{"compound": "Ga4P2AsSb", "space_group": "Pmm2", "method": "PET-MAD-S 1.6+D3(BJ) (machine-learned potential)", "ΔH_f [eV per atom]": -0.38}
{"compound": "Y-Ir-In compound Y2Ir2In", "space_group": "#71", "method": "PET-OMat-S (machine-learned potential)", "ΔH_f [eV per atom]": -0.77}
{"compound": "LiSc2TaO6 (lithium scandium tantalum oxide)", "space_group": "#14", "method": "LDA", "remark": "doubtful: it includes the strain energy of another functional's geometry", "ΔH_f [eV per atom]": -3.45}
{"compound": "CNRu2W2", "space_group": "#119", "method": "SevenNet-l3i5 (machine-learned potential)", "ΔH_f [eV per atom]": 0.25}
{"compound": "Zr-V-Cr compound Zr2V3Cr", "space_group": "#166", "method": "r2SCAN", "ΔH_f [eV per atom]": 0.07}
{"compound": "Cu3Se2TaTe2", "space_group": "#35", "method": "LDA", "ΔH_f [eV per atom]": -0.33}
{"compound": "Ag-Ti compound AgTi", "space_group": "#187", "method": "TM", "remark": "doubtful: it includes the strain energy of another functional's geometry", "ΔH_f [eV per atom]": 0.05, "experiment": "AgTi (P4/nmm): formation enthalpy -3.199 kJ/mol (powder, direct synthesis calorimetry)"}
{"compound": "La-Ru-Zn compound La3RuZn2", "space_group": "#123", "method": "PBEsol", "ΔH_f [eV per atom]": -0.19}